Simulation summary

1. tetragonal SnZnCu2S4 (I-42m, #121), +1.5% strain applied along the [001] axis: MACE-MPA-0 (machine-learned potential) strain energy per atom 0.561 meV per atom, uniaxial normal stress (compression negative) 0.600 GPa
2. Sb (P63/mmc): rSCAN density of states within about 0.2 eV of the Fermi energy 0.658 states/eV per atom, ⟨vF⟩ 11.29 10⁵ m/s, E − E(R-3m) 419.2 meV per atom
3. rhombohedral PtPb4O6 (R-3c, #167): PBEsol (remark: doubtful) directional harmonic mean hole mass ⟨1/mh*⟩⁻¹ 0.828 mₑ
4. WMoS4, sheet: PET-OMat-S+D3(BJ) (machine-learned potential) lowest optical phonon frequency at Γ (imaginary shown as negative) 145.8 cm⁻¹
5. cubic Zr2SrBaO6 (Fm-3m, #225): PBEsol lattice constant a 8.317 Å, D_calc 5.811 g/cm³, mean NN distance 2.252 Å, shortest interatomic distance involving Zr 2.079 Å
6. delta-WN (P-6m2): CHGNet 0.3.0 (machine-learned potential) (remark: without LO-TO splitting) top zone-centre optical mode 293 cm⁻¹
7. monoclinic Ta2ScYO8 (P2, #3), +1.5% biaxial strain parallel to (010): r2SCAN strain energy per atom 5.458 meV per atom, mean in-plane stress σ∥ (positive = tensile) 4.964 GPa
8. elpasolite Cs2LiYCl6 (Fm-3m), +1% biaxial strain in the (110) plane: PBE strain energy per atom 0.563 meV per atom, mean in-plane stress σ∥ (positive = tensile) 0.356 GPa
9. PdMn3N antiperovskite, in the ferromagnetic phase: HSE06 magnetic moment 2.40 Bohr magnetons per atom
10. hexagonal NiSe (P63/mmc): PBE density of states within about 0.2 eV of the Fermi energy 0.601 states/eV per atom
11. cubic double perovskite MoZnSr2O6: MACE-MPA-0 (machine-learned potential) atomic volume 13.0 Å^3/atom; vs experiment: MoZnSr2O6 (I4/m): volume 12.46 Å³/atom (diffraction)
12. rhombohedral Sr2N (R-3m, #166): r2SCAN+D3(BJ) density of states within about 0.2 eV of the Fermi energy 0.307 states/eV per atom, ⟨vF⟩ 4.872 10⁵ m/s
13. Al2PAs (R3m): PBE lattice constant a 3.971 Å, lattice parameter c 19.46 Å, D_calc 2.995 g/cm³, mean NN distance 2.410 Å, shortest bond length from As to its first coordination sphere 2.452 Å, maximum first-shell bond length around arsenic 2.478 Å
14. ZrSi (Cmmm), started as Cmmm: rSCAN atomic volume 18.2 Å^3/atom; vs experiment: ZrSi (Cmcm): volume 17.49 Å³/atom (diffraction)
15. hexagonal Ga2NI (P-6m2, #187): r2SCAN (remark: doubtful: it includes the strain energy of another functional's geometry) heat of formation 0.04 eV per atom
16. orthorhombic Ba2OI2 (Cmmm, #65), +1% strain applied along the [010] axis: HSE06@PBE calculated bandgap 3.58 eV